HISS run on Cu₃Nb₂O₈ [P1̄, no. 2] (remark: not the ground state; doubtful) finished: theoretical largest energy gap near the Fermi level = 3.903 eV [lab value: Cu3Nb2O8 (P-1): band gap = 2.5 eV (film, 145 nm, 295 K, UV-vis absorption edge)]
DD-r2SCANH run on Al₇P₅As₂ [R3m, no. 160] finished: theoretical largest energy gap near the Fermi level = 2.197 eV, theoretical E_LUMO − E_HOMO = 2.197 eV
r2SCAN+D3(BJ)-ATM run on Ga2AlAs3 [P21] finished: theoretical largest energy gap near the Fermi level = 1.465 eV, theoretical E_LUMO − E_HOMO = 1.465 eV
PBEsol run on Ca₂LaFeO₆ [R3̄, no. 148] (remark: not the ground state) finished: theoretical largest energy gap near the Fermi level = 0.667 eV, theoretical E_LUMO − E_HOMO = 0.667 eV